First-principles data

Ga3AlN3As (R3m) | PET-OMat-S (machine-learned potential) | formation energy -0.4 eV per atom
ZrTi3Au4Al4 (C2/m) | DFT-PBEsol | density of states within about 0.4 eV of the Fermi level 0.797 states/eV per atom | shear modulus (Hill average) 58.67 GPa | Young's modulus (Hill average) 154.6 GPa | highest zone-centre vibration of the computed cell 338.3 cm⁻¹ | Poisson's ratio (Hill average) 0.317 | longitudinal speed of sound in a polycrystal 4.802 km/s
Cu2Ga2STe3 (C2), +3.6% shear strain between [100] and [010] | DFT-r2SCAN | energy relative to the unstrained cell 4.255 meV/atom | shear stress 1.521 GPa
BaCa2PSb (P4mm) | DFT-r2SCAN | hole mass (harmonic mean over directions) 1.250 m_e
Ca2ZnAl (Cmcm) | DFT-HSE06 | formation energy -0.2 eV per atom
In2Ga3P4Sb (R3m), -1.6% biaxial strain in the (0001) plane | DFT-HSE06 | calculated smallest direct gap 0.378 eV | energy relative to the unstrained cell 6.179 meV/atom | mean in-plane stress, positive in tension -2.618 GPa
Ga3Al2AsSb4 (Imm2), +1.5% uniaxial strain along [010] | DFT-PBEsol | energy relative to the unstrained cell 1.566 meV/atom | uniaxial stress, positive in tension 1.206 GPa
BaZnAuGa2 (Imm2) | DFT-r2SCAN | density 7.997 g/cm³ | mean distance to the nearest neighbour 2.802 Å | lattice constant a 4.505 Å | lattice constant b 4.541 Å | lattice constant c 10.94 Å | mean distance from the Zn site to its 4 nearest neighbours 2.656 Å
MgAl2GeN4 (I-42m), +1.5% biaxial strain in the (100) plane | AM05 | volume 11 Å³ per atom
Sc3S2 (R-3m) | SevenNet-l3i5 (machine-learned potential) | lowest optical phonon at the zone centre (negative if imaginary) 115.8 cm⁻¹
Ag2Al2SeS3 (C2) | DFT-r2SCAN (remark: doubtful) | hole mass (harmonic mean over directions) 1.159 m_e
spinel MgV2O4, +1% biaxial strain in the (001) plane | PBEsol+DMFT (remark: not the ground state) | largest lasting moment of a d shell in the paramagnet 1.921 μB | largest instantaneous moment of a d shell 2.140 μB
Hf2CrN3 (Immm), -0.75% biaxial strain in the (001) plane | DFT-r2SCAN | density of states within about 0.2 eV of the Fermi level 0.243 states/eV per atom | spin polarisation near the Fermi level -9.52 % | largest spin moment on one atom 2.667 μB | energy relative to the unstrained cell 2.018 meV/atom | mean in-plane stress, positive in tension -3.943 GPa
Mg2SnSiP4 (I-4) | DFT-PBEsol (remark: without LO-TO splitting) | highest zone-center phonon frequency 461 cm⁻¹
Sc2ZrZn (P4/mmm) | DFT-HSE06 | volume 22 Å³ per atom
MgSc2HfN4 (P2/m), +1% uniaxial strain along [100] | PET-OMAD-S (machine-learned potential) | energy relative to the unstrained cell 1.292 meV/atom | uniaxial stress, positive in tension 3.727 GPa
K2MgSiS4 (I-42m) | DFT-PBEsol | formation energy -1.2 eV per atom
Mg6TeS5 (Pm) | vdW-DF-cx | hole mass (harmonic mean over directions) 0.615 m_e | energy of mixing from MgS and MgTe in the R3m structure 30.75 meV/atom
GdIr3Pt2 (P6/mmm) | DFT-PBEsol | lowest optical phonon at the zone centre (negative if imaginary) 12.07 cm⁻¹
CuCdInS3 (Cm) | PET-OMAD-S (machine-learned potential) | formation energy -0.5 eV per atom
Mg3ZnO4 (Pm-3m), -1.5% uniaxial strain along [111] | GW (G0W0@r²SCAN) | calculated band gap 5.0 eV
Ga2Sc2AlN5 (R3m), at 12 GPa | DFT-r2SCAN | lattice constant a 3.001 Å | lattice constant c 36.56 Å | density 5.703 g/cm³ | mean distance to the nearest neighbour 2.103 Å | shortest distance from Ga to its first shell of neighbours 2.083 Å | longest distance from Ga to its first shell of neighbours 2.115 Å
ScAsO4 (Cmmm) | GW (G0W0@r²SCAN) | calculated band gap 3.0 eV
Mg4Mn4Si3Ge (I4mm) | DFT-r2SCAN (remark: not the ground state) | formation energy -0.2 eV per atom
WO3 (P-42_1m), -2.25% biaxial strain in the (100) plane | DFT-HSE06 (remark: doubtful: two programs disagree under PBEsol) | calculated band gap 2.6 eV [experiment: unstrained WO3 (monoclinic): band gap 2.6 eV (approximate value)]
LiNaGa2S4 (I-4) | DFT-r2SCAN | calculated band gap 3.5 eV
SiSe2 (I-42d) | WC | volume 25 Å³ per atom [experiment: SiSe2 (Ibam): volume 28.25 Å³/atom (diffraction)]
Mg2Ti2Pd (I4/mmm) | HISS | density of states within about 0.2 eV of the Fermi level 0.840 states/eV per atom
TiCuAl (Immm) | DFT-HSE06 | calculated band gap 0.0 eV
AgAuSn4Bi6 (P1) | DFT-r2SCAN | volume 37 Å³ per atom
AgCuGa2 (I4/mmm) | HISS | calculated band gap 0.0 eV
BaIn2Ga2 (I4/mmm) | r²SCAN+SOC | formation energy -0.5 eV per atom